r2SCAN0 predicts that antifluorite K2Te has a volume of 45.3 Å³ per atom. In experiments on K2Te (Fm-3m), the volume is 45.15 Å³/atom (diffraction).
PBE+D3 predicts that hexagonal Lu5Si3 [P63/mcm] has a volume of 21.6 Å³ per atom. As measured, it has a volume of 22.35 Å³/atom (diffraction).
revPBE+D3 gives rhombohedral Cs4PbBr6 (remark: the highest of several in any direction) a LO phonon at Γ of 124 cm⁻¹.
AM05 predicts that tetragonal LaCuOSe [P4/nmm] has a volume of 17.5 Å³ per atom. In experiments on it, the volume is 18.19 Å³/atom (diffraction).